Simulation summary

Compound & Space group & Functional & Empirically predicted hardness H$_{V}$ [GPa] & v$_{L}$ (polycrystal) [km s⁻¹] & v$_{t}$ (polycrystal) [km s⁻¹] & Elastic Debye temperature θ$_{D}$ [K] & measured \\
\hline
zinc-blende GaAs & - & PBE & 6.128 & 4.768 & 2.832 & 324.9 & Vickers hardness = 6.8 GPa (load 0.5 N, 295 K), longitudinal speed of sound = 5.24 km/s, transverse speed of sound = 3.35 km/s (300 K), Debye temperature = 360 K (zinc blende, calorimetric) \\
zinc-blende AlP & F-43m, No. 216 & GFN1-xTB (tight binding) & 5.721 & 7.316 & 4.114 & 490.2 & Vickers hardness = 9.4 GPa (zincblende), Debye temperature = 687 K (300 K) \\
zinc-blende GaSb & F-43m & PBEsol & 4.610 & 4.047 & 2.341 & 253.2 & microindentation hardness = 469 kgf/mm², longitudinal speed of sound = 4.26 km/s (298 K), transverse speed of sound = 2.52 km/s, Debye temperature = 274 K (zincblende, 200 K, calorimetric) \\